Calculated properties

ZnWN2 (P63/mmc), Mn on Zn's site, in equilibrium with the phases into which the crystal would decompose by r2SCAN with HSE06 band edges (remark: Its formation energy is below zero at every Fermi level, so either the crystal takes up this defect in bulk, or a competing phase that would limit it isn't listed) -> defect formation energy with EF halfway between the VBM and CBM -0.11 eV
BaMg2Pt3 (P6/mmm) by r2SCAN meta-GGA -> electric field gradient (EFG) Vzz at platinum nuclei -25.1 ×10²¹ V/m², EFG asymmetry parameter η at the Pt site 0.48
skippenite (Bi2TeSe2) (R-3m), holes by r2SCAN + spin-orbit coupling (remark: The undoped crystal's own electrons and holes change the coefficient by 10 μV/K or more up to 10¹⁹ per cm³ at 300 K, up to 10²⁰ at 600 K and up to 10²⁰ at 900 K, and the second set's often at heavier doping and lower temperature too. Those values, of which some even have their sign reversed, hang on the gap, and on giving electrons and holes the same relaxation time. r2SCAN usually makes a gap too narrow. HSE06 gives these bands a gap of 0.19 eV) -> maximum S²σ/τ at 600 K 53 ×10¹⁰ W/(m K² s)
molysite (FeCl3) (R-3) by r2SCAN + spin-orbit coupling -> orbital magnetic moment of iron with spins along c 0.029 μB, orbital magnetic moment of chlorine with spins along c 0.005 μB, μ_orb of Fe (spins ∥ a) 0.029 μB, μ_orb of Cl (spins ∥ a) 0.005 μB
TiIr/β-Ga2O3(100) stack by r2SCAN meta-GGA -> interfacial energy γ -1.09 J m-2
Y5Rh2Te (I4/mcm) by r2SCAN meta-GGA -> number of electrons outside the atoms per formula unit 0.09
SrGeO4H2 (I-42d), holes by HSE06 + spin-orbit coupling (remark: The holes are so heavy that they may hop rather than move in bands, which the calculation assumes) -> 600 K Seebeck coefficient when doped to 1e+18 carriers per cubic centimeter 856 μV K⁻¹, 600 K Seebeck coefficient when doped to 1e+19 carriers per cubic centimeter 658 μV K⁻¹, 600 K Seebeck coefficient when doped to 1e+20 carriers per cubic centimeter 460 μV K⁻¹, 600 K Seebeck coefficient when doped to 1e+21 carriers per cubic centimeter 262 μV K⁻¹
Sc9MgIn2 (P4/mmm) by r2SCAN meta-GGA -> ⟨q_Bader⟩(Mg) -0.71 e
Sr2IrZn (Amm2), 193Ir Mössbauer effect by r2SCAN meta-GGA -> Ir quadrupole splitting 1.66 mm/s, electric field gradient (EFG) Vzz at iridium nuclei 10.4 ×10²¹ V/m², EFG asymmetry parameter η at the Ir site 0.44
Li3RuO4 (P2/c) by r2SCAN meta-GGA -> Néel temperature TN 43 K, molecular-field ordering temperature 87 K, asymptotic Curie temperature -160 K, energy span of the magnon dispersion 18 meV, spin-wave velocity vsw (maximum) 6.7 km/s, minimum spin-wave velocity 4.1 km/s [lab value: Néel temperature = 40 K (by neutron diffraction, on a powder), highest magnon energy = 8.5 meV (at 5 K, by inelastic neutron scattering, on a powder)]
PtN2S2 (C2/m) by r2SCAN + spin-orbit coupling -> thermopower of the undoped material at 900 K assuming DOS-proportional scattering -622 μV K⁻¹
Zr3Co2Ir (Cmmm) by r2SCAN + spin-orbit coupling -> MAE density 1.65 MJ/m³, magnetocrystalline energy 0.53 meV per magnetic atom, anisotropy field 13 T, dimensionless magnetic hardness (κ) 4.55, theoretical maximum energy product 20 kJ/m³
ordered GeTe0.5Se0.5 (Pm) by r2SCAN+rVV10 -> electric field gradient (EFG) Vzz at tellurium nuclei -2.48 ×10²¹ V/m², EFG asymmetry parameter η at the Te site 0.87
I41md NbAs(001) on P-3m1 Ag2BaS2(10-11) by r2SCAN+rVV10 (remark: this method failed a lab check: work of separation) -> work per unit area to separate the interface into two free surfaces 0.55 J m-2
NaTlMnBr6 (P312) by r2SCAN + spin-orbit coupling -> MAE density 0.0041 MJ/m³, magnetocrystalline energy 0.0066 meV per magnetic atom
FeGa2Se4 (I-4) by HSE06 hybrid DFT -> refraction index 2.59